| Crystal | Symmetry | Case | Functional | Remark | Result | measured |
|---|---|---|---|---|---|---|
| hexagonal BaAg2Ga3 | P6/mmm, no. 191 | - | optB88-vdW | doubtful | DOS within ~0.2 eV of E_F 0.432 states/eV per atom | - |
| tetragonal RbKAu2C4 | I4/mmm, no. 139 | - | PBEsol | - | K_0 38 GPa | - |
| cubic NiZnAs | F-43m, no. 216 | - | mBEEF | - | DOS within ~0.4 eV of E_F 0.380 states/eV per atom | - |
| CaF2-type NiSi2 | - | - | PBEsol | - | volume per atom 13.0 Å³ per atom | volume 13.17 Å³/atom (diffraction) |
| AuInSn | P63mc | - | r²SCAN+rVV10 | - | volume per atom 23.9 Å³ per atom | - |
| monoclinic VMn2 | C2/m, no. 12 | - | LDA | doubtful: it includes the strain energy of another functional's geometry | E_form 0.42 eV/atom | - |
| tetragonal Zr2Sb2S | I4/mmm, no. 139 | - | rSCAN | - | E_form -0.65 eV/atom | - |
| Ca2PdNiZn | Imm2 | -1.5% biaxial strain in the (001) plane | r2SCAN | - | volume per atom 19.8 Å³ per atom | - |
| trigonal LaScNi2Sn2 | P-3m1, no. 164 | - | LDA | - | lowest optical phonon frequency at Γ (imaginary shown as negative) 87.74 cm-1 | - |
| tetragonal Hf2CN | P4/nmm, no. 129 | - | PBEsol | - | E_form -1.49 eV/atom | - |
| trigonal Ba2Ni2Pt | P-3m1, no. 164 | - | LDA | - | E_form -0.32 eV/atom | - |
| wurtzite CdS | - | under uniaxial strain of -0.75% in the [1-100] direction | Stillinger-Weber (force field) | - | volume per atom 24.7 Å³ per atom | unstrained CdS (P63mc): volume 25.12 Å³/atom (diffraction) |